DFT results

When a La₇Mg₅Hf₃TaO₂₄(011) slab (#1) is calculated with DFT-r2SCAN, the surface energy per unit area is 1.4 J/m².
When Cu2ZnSiTe4 (Pmn21) is calculated with DFT-r2SCAN, the calculated density is 5.71 g/cc and the E_coh is 3.10 eV atom⁻¹. As measured, Cu2ZnSiTe4 (stannite, I-42m) has a density of 5.77 g/cm³ (300 K, X-ray).
We ran DFT-HSE06 on LaBiAl2O6 (R3) and found that its net magnetization is 0.0 μB per atom.
When Ti₁₉AsS₃₆ (#164) is calculated with DFT-r2SCAN, the calculated density is 3.25 g/cc, the E_compound − E_competing phases is 25 meV/atom, the E_coh is 5.01 eV atom⁻¹ and the DOS at EF is 0.48 per eV per atom.
We ran r²SCAN+rVV10 on an α′-P₄Se₃(111) slab (#62) and found that its surface energy per unit area is 0.2 J/m².
We ran r²SCAN+rVV10 on La₃RhC₄ (#71) and found that its K0 is 121 GPa.
When Mg₃Ru₂ (#127) is calculated with DFT-r2SCAN, the maximum local moment m_max is 0.75 μB, the volume magnetization μ0M is 0.20 T, the absolute value of the spin polarization at EF is 10 % and the FM stabilisation energy against the most favourable competing order is 13 meV per magnetic atom.
We ran DFT-HSE06 on CuReO₄ (#63) and found that its calculated VBM–CBM gap is 1.8 eV.
When MgZnO₂ (#33) is calculated with DFT-r2SCAN, the optical dielectric constant calculated with r2SCAN is 3.38.
We ran DFT-r2SCAN on the (100) surface of LiMgAlNb6O11 (P21/m) and found that its surface energy per unit area is 1.5 J/m².
When WIr₈Pb (#139) is calculated with DFT-r2SCAN, the calculated VBM–CBM gap is 0.0 eV.
We ran r²SCAN+rVV10 on TiNF (#123) and found that its calculated VBM–CBM gap is 0.0 eV.
We ran DFT-r2SCAN on a HfZr₂(213̄1) slab (#191) and found that its surface energy per unit area is 2.1 J/m².
When a CuMg₃AlTe₅(001) slab (#4) is calculated with r²SCAN+rVV10, the surface energy per unit area is 0.4 J/m².
When InS (#140) is calculated with r²SCAN+rVV10, the calculated VBM–CBM gap is 0.3 eV. When InS (orthorhombic, Pnnm) is measured, the band gap is 2.11 eV (single crystal, 10 K, optical absorption).
We ran DFT-r2SCAN on Rb₄Sr₄BiV₃O₁₆ (#1) and found that its atomic volume is 17 Å^3/atom.
When Mg₃BN₃ (#123) is calculated with DFT-HSE06, the calculated VBM–CBM gap is 1.3 eV.
We ran DFT-r2SCAN on Ta₃Au (#129) and found that its calculated density is 17.29 g/cc, its E_compound − E_competing phases is 13 meV/atom, its E_coh is 6.92 eV atom⁻¹ and its DOS at EF is 0.75 per eV per atom.
We ran DFT-HSE06 on Mg2Cd2TeS3 (Pmn21) and found that its calculated VBM–CBM gap is 2.8 eV.
When HfTi₈Si₁₅O₄₈ (#1) is calculated with r²SCANh, the atomic volume is 12 Å^3/atom.
When Li3Ta8Ir8Ga3Sn5 (R3m) is calculated with DFT-r2SCAN, the net magnetization is 0.0 μB per atom.
When Zr₂₀Ge₁₆O (#12) (no spin) is calculated with DFT-r2SCAN, the atomic volume is 19 Å^3/atom.
We ran DFT-r2SCAN on a Sr₃SiO₅(101̄0) slab (#186) and found that its surface energy per unit area is 1.0 J/m².
When the (0001) surface of Ir3Pt2Pb2Sn4 (P-3m1) (slab: large) is calculated with RPBE, the energy of hydrogen adsorption with the revised Perdew–Burke–Ernzerhof (RPBE) functional is -0.12 eV, the energy of oxygen adsorption with the revised Perdew–Burke–Ernzerhof (RPBE) functional is 1.20 eV and the RPBE adsorption energy of H relative to that of O is -1.32 eV.